First-principles data

According to MACE-MPA-0 (machine-learned potential), Ni2Au3CuSn6 (P-31m) has a volume per atom of 20.7 Å3/atom. According to HSE06, Sn2Nb (Fddd, orthorhombic) has a volume per atom of 22.2 Å3/atom. Measurements on it find a volume of 22.19 Å³/atom (diffraction). According to PBEsol, Sn4Au3 (R-3m, rhombohedral) has a volume per atom of 23.5 Å3/atom. According to PET-OMAD-S (machine-learned potential), SnAg2Ba2Se4S (Cm, monoclinic) has a volume per atom of 25.5 Å3/atom. According to MACE-MPA-0 (machine-learned potential), TaNbN2 (Cm) (at 3 GPa) has a volume per atom of 12.6 Å3/atom. At the HISS level, InAgTi6 (Pm-3, cubic) (at 1.5 GPa) shows a volume per atom of 17.0 Å3/atom. According to r2SCAN, MgTa2O6 (P42/mnm) (-3% uniaxial strain along [110]) has a volume per atom of 11.2 Å3/atom. In the lab, unstrained MgTa2O6 (P42/mnm) shows a volume of 11.38 Å³/atom (diffraction). According to r2SCAN, Ta2PbBaO6 (P4/mmm, tetragonal) (+1% biaxial strain in the (001) plane) has a volume per atom of 13.7 Å3/atom.